crystal, symmetry, case, method, remark, result, measured
(11-20)-oriented AlYO3 surface, P3m1, 6.6 Å film, DFT-PBEsol, -, average distance from each atom to its closest neighbor 1.875 Å; film thickness t from the outermost nuclear positions 5.276 Å; separation of the closest pair of atoms 1.748 Å, -
TiW, Pm-3m, -, TPSS, -, electronic density of states near the Fermi level (within about 0.4 eV) 1.426 states/eV per atom, -
Ge2SnN4, Pm, -, DFT-PBEsol, -, average distance between Sn and its 4 nearest neighbours 2.011 Å, -
(100)-oriented B11 TiCu surface, -, 6.3 Å film, DFT (LDA), -, calculated band gap Eg 0.00 eV, -
(110)-oriented CaMgGe surface, F-43m, 9.6 Å film, WC, -, ionisation energy 3.19 eV, -
(010)-oriented InGaS3 surface, Cc, 13.3 Å film, HSE06@PBE, -, EA 4.09 eV, -
Bi2VSbO8, P-1, -, DFT-PBE, -, conduction-band effective mass 0.52 m₀, -
VCoSi, Pnma, -, WC, doubtful: it includes the strain energy of another functional's geometry, E_f -0.64 eV per atom, -
GeBiSbTe4, P2_1/m, "isolated sheet, 2 layers", rev-vdW-DF2, -, EA 4.38 eV, -
(11-20)-oriented ordered Cd0.5Hg0.5S0.5Se0.5 surface, R3m, 8.5 Å film, DFT-PBEsol, -, average distance from each atom to its closest neighbor 2.507 Å; film thickness t from the outermost nuclear positions 6.924 Å; separation of the closest pair of atoms 2.469 Å, -
TaW2Ru9, P-3m1, -, PET-OMat-S (machine-learned potential), -, bulk modulus B 280 GPa, -
InGaTe2, R-3m, "neutral Ga vacancy, 28-atom cell, from the pure elements", DFT-PBEsol, -, E_form 0.20 eV, -
Sn3SiGe2, Imm2, -, optB86b-vdW, doubtful: it includes the strain energy of another functional's geometry, E_f 0.11 eV per atom, -
ordered Ga0.25Al0.75N, P3m1, -, DFT-HSE06, -, calculated largest gap near EF 4.972 eV; calculated gap between the highest occupied and lowest unoccupied levels 4.972 eV, "Ga0.25Al0.75N (alloy, P63mc): band gap 5.2 eV (film, doped, 295 K, photoluminescence)"
Si3Ge2Sn, P3m1, -, DFT-r2SCAN, doubtful, conduction-band effective mass 0.15 m₀, -
ordered AlSe0.5S0.5, -, "Va(Se)^0 in a sheet, 36-atom cell, from the pure elements", SevenNet-0 (machine-learned potential), -, E_form 2.06 eV, -
V, Im-3m, "(311) surface, 5.0 Å film", DFT-PBE, -, electronic density of states near the Fermi level (within about 0.2 eV) 1.773 states/eV per atom, -
W2Mo2Ge3Si5, Pm, -, DFT-PBEsol, -, electronic density of states near the Fermi level (within about 0.4 eV) 0.169 states/eV per atom, -
(010)-oriented LiC surface, Immm, 16.9 Å film, PBE+D3(BJ), doubtful: it includes the strain energy of another functional's geometry, E_surf 1.11 J/m², -
CuIn2O4, I41/amd, "neutral Cu vacancy, 28-atom cell", DFT-PBEsol, -, "avg. 1NN radial relaxation around the defect (+ outward, − inward) 0.165 Å; maximum displacement of a host atom from its unrelaxed position 0.173 Å", -
(010)-oriented Ag2S surface, Cmcm, 6.9 Å film, DFT-r2SCAN, -, ionisation energy 6.11 eV, -
Cu2MnGeS4, Pmn21, -, DFT (LDA), -, net magnetic moment μ 0.62 μB/atom, -
CdCl2-type CoCl2, -, "isolated sheet, 3 layers", LDA (VWN)+U, -, largest single-site spin moment (m_max) 2.664 μ_B, -
W2MoSi6, Fmmm, "neutral Si-on-W antisite, 27-atom cell", DFT-r2SCAN, -, electronic density of states near the Fermi level (within about 0.4 eV) 0.207 states/eV per atom, -